{"formula": "NiIrSe₄", "sg": "C2/m, #12", "xc": "HSEsol", "density of states N(E) averaged over approximately EF ± 0.4 eV [states/eV per atom]": 0.296}
{"formula": "wolframite-type MoMgO₄", "case": "Ir-for-Mg substitution, substitution level 1/4", "xc": "HSE06", "remark": "doubtful", "theoretical max. energy gap near EF [eV]": 1.558, "total magnetization of the cell [μ_B]": 0.250, "highest spin magnetic moment among all atomic sites [μ_B]": 0.080, "expt.": "MoMgO4 (C2/m): optical gap 4.97 eV (the energy at which the edge's Urbach tails converge, from 100 to 500 K, by optical absorption, on a single crystal)"}
{"formula": "InSb₅Te₉", "sg": "Cm, #8", "case": "Br-for-Te substitution (site 4 of 9), x_Br = 5.56%", "xc": "r²SCAN+D3(BJ)", "cell length a [Å]": 20.81, "b-axis lattice constant [Å]": 4.257, "unit-cell edge length c [Å]": 14.27, "average nearest-neighbor distance at the 3-coordinate dopant site [Å]": 3.114, "per-atom volume change ΔV/V0 [%]": 0.271}
{"formula": "Rh₅NbZr₆", "sg": "Immm, #71", "xc": "PBEsol", "V/N [Å³ per atom]": 17.4}